Simulation summary

## MgGeN2 (space group R-3m), -3% biaxial strain in the (10-10) plane
HSE06 results
computed band gap: 3.9 eV
lab value: MgGeN2 (Pna21): band gap 4.28 eV (film, optical transmittance)

## Ti$_3$Mo (space group Cmcm, no. 63)
HSE06 results
density of states within about 0.2 eV of the Fermi level: 0.740 states/eV per atom

## CaGeO (space group P4/nmm)
HSE06 results
density of states within about 0.2 eV of the Fermi level: 0.232 states/eV per atom

## tetragonal potassium hydrogen difluoride
r²SCAN+D3(BJ) results
volume: 13 Å³/atom
lab value: volume 13.68 Å³/atom (diffraction)

## SnCd$_5$Se$_5$Te (space group P3m1, no. 156)
PBEsol results
formation energy: -0.4 eV/atom

## InGeGaTe$_3$ (space group P3m1, no. 156)
r2SCAN results
volume: 28 Å³/atom

## Ag2MnZrSe4 (space group Fmm2)
PBEsol results
bulk modulus: 56 GPa

## LiInRuH6 (space group P312)
LDA results
formation energy: -0.2 eV/atom

## Sn$_5$C$_4$Si$_3$ (space group P3m1, no. 156)
r²SCAN+rVV10 results
remark: doubtful: it includes the strain energy of another functional's geometry
formation energy: 0.5 eV/atom

## MnFe$_2$Ni (space group R-3m, no. 166)
HSE06 results
net magnetic moment: 2.7 μB/atom

## K$_2$AgIrH$_6$ (space group P-3m1, no. 164)
r2SCAN results
mean electron effective mass: 0.66 m_e

## AlGa3O4F4 (space group P3m1)
r²SCAN+D3(BJ) results
bulk modulus: 174 GPa

## L12 TiIr3 (space group Pm-3m)
r2SCAN results
computed band gap: 0.0 eV

## Pd$_2$CuZn$_6$ (space group P-62m, no. 189)
PBEsol results
phonon-limited resistivity at 300 K: 8 μΩ cm

## Mg3ZnTe4 (space group P-43m)
r2SCAN results
static dielectric constant: 8

## Cr4N (space group Cmmm), at 2.5 GPa
MACE-MPA-0 (machine-learned potential) results
remark: without LO-TO splitting
highest zone-center phonon frequency: 627 cm-1